Computed values

DSH+SOC run on tetragonal LaLuCu2O2S2 (space group P4mm, no. 99) finished: calculated energy band gap = 2.9 eV
r2SCAN0 run on tetragonal cadmium gallate (CdGa2O4) (space group P-42m, no. 111), -1.2% biaxial strain in the (001) plane finished: calculated energy band gap = 4.2 eV; vs measured: unstrained CdGa2O4 (Fd-3m): band gap 3.5 eV (powder, diffuse reflectance)
r²SCAN run on Ba3Mg3Pd3ZnCd2 (space group Cm) finished: calculated energy band gap = 0.0 eV
LDA run on triclinic zinc monoantimonide (ZnSb) (space group P-1, no. 2) finished: calculated energy band gap = 0.0 eV; vs measured: ZnSb (orthorhombic, Pbca): band gap 0.56 eV (0 K)
HSE06 run on VTa2NbC4 (space group Cmmm) finished: calculated energy band gap = 0.0 eV
PBEsol run on trigonal YSc3In2N6 (space group P3m1, no. 156), +4.5% biaxial strain in the (10-10) plane finished: calculated energy band gap = 0.3 eV
TPSS run on tetragonal ZrAl2Ga (space group P4/mmm, no. 123), on the lattice of ZrZn2Ga finished: calculated energy band gap = 0.0 eV
B3LYP run on hexagonal CsVI3 (space group P6_3/mmc, no. 194) (remark: not the ground state) finished: calculated energy band gap = 3.7 eV
HSE03 run on trigonal Ni2Cd3 (space group P-3m1, no. 164), on the lattice of Pd2Cd3 finished: calculated energy band gap = 0.0 eV
PBEsol+D3 run on monoclinic BeZn3Te2S2 (space group C2, no. 5) finished: calculated energy band gap = 1.9 eV
r²SCAN run on hexagonal Zr5MoN6 (space group P-6m2, no. 187) finished: calculated energy band gap = 0.0 eV
HSE06 run on trigonal PbGe2SeTe2 (space group P3m1, no. 156) finished: calculated energy band gap = 1.0 eV